formula & symmetry & system & functional & result & lab value \\
\hline
antifluorite K2S & - & +3% uniaxial strain along [111] & PBEsol & volume 33 Å³ per atom & unstrained K2S (Fm-3m): volume = 33.65 Å³/atom (diffraction) \\
CaGaSiH & P3m1 & -1.5% biaxial strain in the (0001) plane & PBEsol & shear modulus (Hill average) 47.62 GPa; Young's modulus (Hill average) 115.1 GPa; elastic constant C11 180.6 GPa; elastic constant C12 55.30 GPa; elastic constant C13 27.81 GPa; elastic constant C33 74.62 GPa & - \\
zinc-blende AlP & F-43m & at 1 GPa & LDA & electron effective mass 0.31 electron masses & - \\
lithium antimonide Li3Sb & Fm-3m & - & MACE-MPA-0 (machine-learned potential) & volume 18 Å³ per atom & volume = 17.64 Å³/atom (diffraction) \\